Simulation summary

Compound	Space group	System	expt.	Theory	Result
orthorhombic MnCoNi2	Pmmm	-	-	DFT (PBE)	calculated band gap 0.00 eV
LaB12	Fm-3m	(001) surface, 7.6 Å film	-	r2SCAN meta-GGA	density of states within about 0.2 eV of the Fermi level 0.395 states/eV per atom
trigonal MoP	P3m1	Bi incorporated on the P sublattice, substitution level 1/18	-	DFT (PBE)	lattice constant a 3.272 Å; lattice constant c 3.222 Å; mean distance from the doped site to its 6 nearest neighbours 2.657 Å; change in volume per atom 2.775 %
monoclinic WAs2	C2/m	(1 0 0) face, 8.0 Å thick film	-	r2SCAN meta-GGA	density of states within about 0.2 eV of the Fermi level 0.643 states/eV per atom
hexagonal ZrN	P6_3/mmc	neutral Zr-site vacancy, calculated in a cell of 36 atoms	-	DFT (PBE)	density of states within about 0.4 eV of the Fermi level 0.273 states/eV per atom
orthorhombic TaWSi4	Cmmm	(0 1 0) face, 15.9 Å thick film	-	PW91	work function 4.27 eV
wurtzite InSb	P6_3mc	(10-10) face, 8.0 Å thick film	InSb (F-43m): ionisation energy = 4.9 eV	PW91	ionization potential 4.48 eV
trigonal Ti4MoW3C4N4	P3m1	-	-	MACE-MPA-0 (machine-learned potential)	shear modulus (Hill average) 72.90 GPa; Young's modulus (Hill average) 201.8 GPa; elastic constant C11 490.4 GPa; elastic constant C12 194.3 GPa; elastic constant C13 181.2 GPa; elastic constant C33 520.8 GPa
triclinic TiGeSi2N4O2	P1	-	-	DFT (PBEsol)	energy of formation -1.49 eV per atom
GaAlO3	R-3	-	GaAlO3 (alloy, R-3c): band gap = 6.45 eV (film, XPS energy-loss onset)	DFT (PBEsol)	calculated widest gap near the Fermi level 4.035 eV; calculated gap between filled and empty levels 4.035 eV
rhodochrosite (MnCO3)	-	-	ordered moment = 5 μB (calcite, for Mn)	r2SCAN meta-GGA	largest spin moment on one atom 4.259 μB
rhombohedral GaS	R-3m	sheet, 1L	GaS (P63/mmc): ionisation energy = 6.5 eV	rev-vdW-DF2	ionization potential 6.41 eV
hexagonal WSi2	P6222	(11-20) surface, 5.3 Å film	-	PET-MAD-S 1.6 (machine-learned potential)	surface energy 2.28 J/m²
BiSb3Te6	-	neutral antisite Sb on the Te sublattice (site 2 of 6) in a sheet, calculated in a cell of 20 atoms	-	DFT (PBEsol)	calculated widest gap near the Fermi level 0.615 eV; calculated gap between filled and empty levels 0.000 eV
trigonal GaAlN2	P3m1	Cd incorporated on the Ga sublattice, substitution level 1/9	-	RPBE	calculated widest gap near the Fermi level 2.330 eV; calculated gap between filled and empty levels 0.000 eV
FeB-type TiSi	Pnma	(0 1 0) face, 5.4 Å thick film	-	DFT-LDA	surface energy 2.28 J/m²
trigonal NbGe2	P3_212	neutral Ge-site vacancy, calculated in a cell of 27 atoms	-	MS2	density of states within about 0.4 eV of the Fermi level 0.375 states/eV per atom
monoclinic Ga2GeSiO7	Cm	(0 1 0) face, 12.2 Å thick film	-	r²SCAN+D3(BJ)	electron affinity 4.63 eV
CuPt-ordered Ga2PAs	-	(11-20) face, 7.8 Å thick film	bulk Ga2PAs (alloy, F-43m): band gap = 2.0 eV (300 K)	DFT-LDA	calculated band gap 1.05 eV
orthorhombic NaTaO3	Pnma	-	formation enthalpy = -1378 kJ/mol, or -2.856 eV/atom (orthorhombic perovskite, powder, 298 K, oxide melt solution calorimetry with thermochemical cycle)	DFT (PBEsol)	energy of formation -2.73 eV per atom
GeSb2Se4	R3m	-	-	rev-vdW-DF2	volume 26.0 Å³ per atom
anticotunnite Na2S	-	(0 1 0) face, 4.3 Å thick film	-	HSE06 hybrid DFT	electron affinity 1.42 eV
cubic SrTiO3	-	Fe incorporated on the Ti sublattice, substitution level 1/8	-	PBE+U	net spin moment of the cell 4 μB; largest spin moment on one atom 3.745 μB
GaSb	-	(110) film, slab thickness of about 11 Å	-	SCAN	electron affinity 4.17 eV